Formula & Symmetry & Theory & Atomic volume [Å³/atom] & lab value \\
\hline
tetragonal Sc$_2$S & No. 129 & r2SCAN+rVV10 & 20.4 & - \\
cubic InAu$_2$Yb & No. 225 & PBEsol & 20.3 & volume = 20.18 Å³/atom (diffraction) \\
tetragonal Ag$_3$SbSe$_4$ & No. 121 & HSE06+D3 & 26.4 & - \\
hexagonal Al$_{31}$V$_{64}$GeC$_{32}$ & No. 187 & r2SCAN & 11.8 & - \\
1T-TaTe$_2$ & No. 164 & rev-vdW-DF2 & 26.8 & TaTe2 (C2/m): volume = 26.32 Å³/atom (diffraction) \\
MgCd3Te4 & Amm2 & r2SCAN+rVV10 & 34.3 & - \\
orthorhombic Li$_2$SiS$_3$ & No. 36 & HSE06 & 19.5 & - \\
Ti6AlSb & Pm-3 & PBEsol & 16.7 & - \\
orthorhombic CdCaBaSe$_3$ & No. 63 & HSE06 & 29.3 & - \\
tetragonal ZnCuAgSiTe$_4$ & No. 82 & r2SCAN+rVV10 & 27.7 & - \\
orthorhombic Hg$_3$Cu$_2$S$_4$ & No. 60 & r2SCAN+rVV10 & 21.8 & - \\
cubic GaMg$_3$N & No. 221 & r2SCAN & 15.4 & - \\